Computed values

When Cs2LiAg3Cl4I2 [P1, No. 1] is calculated with DFT-PBEsol (remark: doubtful), the hole effective mass mh* harmonically averaged over directions is 1.986 m0.
We ran DFT (LDA) on Y2AlSi2 [Immm, No. 71] and found that its N(E) within ~0.2 eV of EF is 0.476 states/eV per atom.
When K2RuClBr5 [I4mm, No. 107] is calculated with PET-OMat-S (machine-learned potential) (remark: without LO-TO splitting), the highest phonon wavenumber at q = 0 (without LO–TO splitting) is 291 cm^-1.
When 2H-WTe2 [P63/mmc] (+0.8% uniaxial strain along [0001]) is calculated with vdW-DF-cx, the strain energy is 0.475 meV atom⁻¹ and the σ_uniaxial (tensile > 0) is 0.570 GPa.
We ran DFT-HSE06 on HfPdCuIn [F-43m, No. 216] and found that its minimum optical phonon frequency ω_min at the Γ point (imaginary modes negative) is 113.9 cm^-1.
When Sr2Zn2Sb2O [P63/mmc] is calculated with DFT-HSE06, the computed electronic band gap is 1.15 eV.
When SrPdO3 [P6_322, No. 182] is calculated with PBEsol+DMFT, the largest long-lived d-shell local moment in the paramagnetic state is 0.038 Bohr magnetons and the maximum instantaneous local moment of a d shell is 1.110 Bohr magnetons.
When MgZnSe2 [P3m1, No. 156] (at 1.5 GPa) is calculated with DFT-PBEsol (remark: without LO-TO splitting), the highest phonon wavenumber at q = 0 (without LO–TO splitting) is 303 cm^-1.
As measured, unstrained ZnGa2O4 (Fd-3m) has a highest zone-centre phonon of 706 cm⁻¹ (powder, Raman). We ran DFT-HSE06 on zinc gallate spinel (under uniaxial strain of +3% in the [110] direction) (remark: without LO-TO splitting) and found that its highest phonon wavenumber at q = 0 (without LO–TO splitting) is 705 cm^-1.
When CrAu5 [P4/mmm, No. 123] is calculated with DFT-r2SCAN (remark: not the ground state), the minimum optical phonon frequency ω_min at the Γ point (imaginary modes negative) is 38.70 cm^-1.
When BaSrAsBr [R3m, No. 160] is calculated with PET-OMAD-S (machine-learned potential), the cell volume per atom is 34.9 Å3/atom.
When Sc2ZnAl3 [R-3m, No. 166] (+0.75% (0001) biaxial strain) is calculated with DFT-PBEsol, the N(E) within ~0.2 eV of EF is 0.727 states/eV per atom, the strain energy is 1.316 meV atom⁻¹ and the mean in-plane normal stress in the tension-positive convention is 1.563 GPa.
When HfCu3SeS3 [R3m, No. 160] is calculated with PET-MAD-S 1.6 (machine-learned potential), the Hill shear modulus is 18.69 GPa, the E_VRH is 47.20 GPa, the maximum zone-centre vibrational frequency of the computational cell is 382.3 cm^-1, the alloy formation enthalpy from the P-43m parent compounds HfCu3S4 and HfCu3Se4 is -6.257 meV atom⁻¹, the ν (Hill average) is 0.263 and the vL (polycrystal) is 3.327 km s⁻¹.
When Ag2Ga2SSe3 [C2, No. 5] is calculated with HISS, the computed electronic band gap is 2.10 eV.
Experimentally, InVO4 (Cmcm) has a volume of 13.53 Å³/atom (diffraction). When indium vanadate [I4_1/amd, No. 141] is calculated with DFT-r2SCAN, the cell volume per atom is 12.2 Å3/atom.
We ran PET-OMAD-S (machine-learned potential) on LaMo2Ge2C [P4/mmm] (remark: without LO-TO splitting) and found that its highest phonon wavenumber at q = 0 (without LO–TO splitting) is 558 cm^-1.
When A15-type V3Ge (under uniaxial strain of +1.2% in the [110] direction) is calculated with DFT-r2SCAN, the N(E) within ~0.2 eV of EF is 1.385 states/eV per atom, the strain energy is 0.483 meV atom⁻¹ and the σ_uniaxial (tensile > 0) is 1.625 GPa.
We ran DFT-PBEsol on W2InGaO8 [Imm2, No. 44] and found that its formation energy from the elements is -1.88 eV atom⁻¹.
When FrOsF6 [R-3m, No. 166] is calculated with DFT-HSE06, the cell volume per atom is 20.7 Å3/atom.
When AgPdH3 [P63/mmc] is calculated with DFT-r2SCAN (remark: without LO-TO splitting), the highest phonon wavenumber at q = 0 (without LO–TO splitting) is 1440 cm^-1.
When CaMgAsI [R-3m, No. 166] (with the lattice vectors of CaMgSbI) is calculated with DD-RSH-CAM, the computed smallest valence-to-conduction band gap at the same k-point is 3.430 eV.
We ran DFT-r2SCAN on Cu2Sn [Fd-3m, No. 227] and found that its theoretical density is 8.884 g/cm³, its average nearest-neighbor distance is 2.678 angstrom, its cell parameter a is 7.163 angstrom and its mean bond length between the Sn site and its 16 nearest neighbours is 3.003 angstrom.
We ran DFT-PBEsol on PdCu5 [P-62m] (on the lattice of PdZn5) and found that its resistivity ρ at 300 K is 4.9 μΩ cm.
We ran DFT (LDA) on magnesium boron nitride [P4/mmm, No. 123] (-3% equibiaxial strain in (001), other strain components zero) and found that its strain energy is 20.80 meV atom⁻¹ and its mean in-plane normal stress in the tension-positive convention is -11.40 GPa.